Calculated properties

PET-MAD-S 1.6 (machine-learned potential) predicts that CdHgTe2 [P-4m2] (-2% uniaxial strain along [100]) (remark: without LO-TO splitting) has an ω_max(Γ) of 143 cm^-1.
SCAN gives a 2D slab of GaSe (gallium selenide) (remark: without LO-TO splitting) an ω_max(Γ) of 314 cm^-1.
GGA-PBEsol predicts that ordered CaZr0.5Ti0.5O3 [P4mm] (remark: without LO-TO splitting) has an ω_max(Γ) of 822 cm^-1.
PET-OMAD-S (machine-learned potential) predicts that In6Al2P7As [P3m1] (remark: without LO-TO splitting) has an ω_max(Γ) of 423 cm^-1.
r²SCAN gives wurtzite GaAs [P63mc] (remark: without LO-TO splitting) an ω_max(Γ) of 266 cm^-1. Experimentally, GaAs (P63mc) has a highest zone-centre phonon of 267 cm⁻¹ (nanostructure, Raman scattering at room temperature).
PET-OMat-S (machine-learned potential) gives HfNbTi2Si4 [Pmmm] (remark: without LO-TO splitting) an ω_max(Γ) of 376 cm^-1.
r²SCAN predicts that rock-salt TiN [Fm-3m] (remark: without LO-TO splitting) has an ω_max(Γ) of 523 cm^-1.
MACE-MPA-0 (machine-learned potential) gives Ba2HgZnO4 [P4/mmm] (remark: without LO-TO splitting) an ω_max(Γ) of 596 cm^-1.
MACE-MPA-0 (machine-learned potential) predicts that TaNb3N4 [Pmm2] (remark: without LO-TO splitting) has an ω_max(Γ) of 516 cm^-1.
MACE-MPA-0 (machine-learned potential) gives In5AlPSb5 [Cm] (remark: without LO-TO splitting) an ω_max(Γ) of 288 cm^-1.
PBE+D3(BJ) predicts that InBNAs [P-6m2] (remark: without LO-TO splitting) has an ω_max(Γ) of 723 cm^-1.
GGA-PBEsol gives zinc-blende BP [F-43m] (-3% biaxial strain in the (111) plane) (remark: without LO-TO splitting) an ω_max(Γ) of 865 cm^-1. When unstrained BP (zinc blende, F-43m) is measured, the highest zone-centre phonon is 794 cm⁻¹ (300 K, Raman scattering).
PET-MAD-S 1.6+D3(BJ) (machine-learned potential) predicts that ordered GaTe0.25Se0.5S0.25 [P3m1] (-3.6% isotropic strain within the (0001) plane) (remark: without LO-TO splitting) has an ω_max(Γ) of 348 cm^-1.
GGA-PBE predicts that ordered HfS1.75Se0.25 [R3m] (remark: without LO-TO splitting) has an ω_max(Γ) of 320 cm^-1.
optB88-vdW predicts that ZrS2 (zirconium disulfide) [P-3m1] (remark: without LO-TO splitting) has an ω_max(Γ) of 319 cm^-1. As measured, it has a highest zone-centre phonon of 334 cm⁻¹ (1T trigonal, 300 K, micro-Raman spectroscopy).
r²SCAN gives tetragonal PdO [P42/mmc] (remark: without LO-TO splitting) an ω_max(Γ) of 606 cm^-1. In experiments on PdO (P42/mmc), the highest zone-centre phonon is 651 cm⁻¹ (single crystal, polarized Raman scattering).